## Co3Si (space group Pm-3m)
MGGAC results
DOS near E_F (about ±0.2 eV): 1.138 states/eV per atom
average band velocity magnitude at E_F: 2.843 10⁵ m/s
near-E_F spin polarization: -67.15 %
maximum site-projected spin moment: 1.702 μ_B

## Sn₂CGe (space group No. 186), -2.4% biaxial strain in the (10-10) plane
PBEsol results
DOS near E_F (about ±0.2 eV): 0.203 states/eV per atom
energy difference ΔE with respect to the unstrained lattice: 11.90 meV per atom
average in-plane normal stress (+ tensile, − compressive): -3.686 GPa

## HfPdAgSi₂ (space group No. 119), on the lattice of HfPdCuSi2
optB88-vdW results
DOS near E_F (about ±0.2 eV): 0.283 states/eV per atom

## Ni₇Cu (space group No. 225)
HSE06 results
remark: doubtful
DOS near E_F (about ±0.2 eV): 0.289 states/eV per atom

## diamond cubic Sn
r²SCAN+rVV10 results
DOS near E_F (about ±0.2 eV): 0.028 states/eV per atom

## CoNi₅ (space group No. 189), on the lattice of CoPd5
HSE03 results
remark: doubtful: the run may have ended in a false, metastable or unconverged electronic or spin state
DOS near E_F (about ±0.2 eV): 0.501 states/eV per atom
near-E_F spin polarization: -47.72 %
maximum site-projected spin moment: 2.221 μ_B

## In₅P₂AsN₂ (space group No. 160)
PBEsol results
DOS near E_F (about ±0.2 eV): 0.082 states/eV per atom

## NbVPd2 (space group P4/mmm)
optB88-vdW results
DOS near E_F (about ±0.2 eV): 0.950 states/eV per atom

## CaPdAgGa (space group No. 160)
LDA results
DOS near E_F (about ±0.2 eV): 0.484 states/eV per atom
average band velocity magnitude at E_F: 7.148 10⁵ m/s

## Sr2PtAl (space group R3m), -2% uniaxial strain along [11-20]
HISS results
DOS near E_F (about ±0.2 eV): 0.644 states/eV per atom
average band velocity magnitude at E_F: 5.458 10⁵ m/s
energy difference ΔE with respect to the unstrained lattice: 1.307 meV per atom
σ (uniaxial, tension positive): -0.433 GPa

## Ta2P3 (space group P-6m2), on the lattice of Mo2P3
r²SCAN+SOC results
DOS near E_F (about ±0.2 eV): 0.560 states/eV per atom

## cubic ReO₃, +1.5% uniaxial strain along [111]
r²SCAN results
DOS near E_F (about ±0.2 eV): 0.217 states/eV per atom
average band velocity magnitude at E_F: 8.826 10⁵ m/s
polarization-averaged intraband plasma energy: 5.839 eV
Drude plasma frequency for light polarized in the basal plane: 5.805 eV
c-axis unscreened plasma energy: 5.906 eV
directionally averaged resistivity–mean free path product: 13.03 10⁻¹⁶ Ω m²
experiment: ReO3 (Pm-3m): plasma energy 5.5 eV (by Drude analysis of optical data, on a bulk sample); unstrained ReO3 (Pm-3m): plasma energy 5.5 eV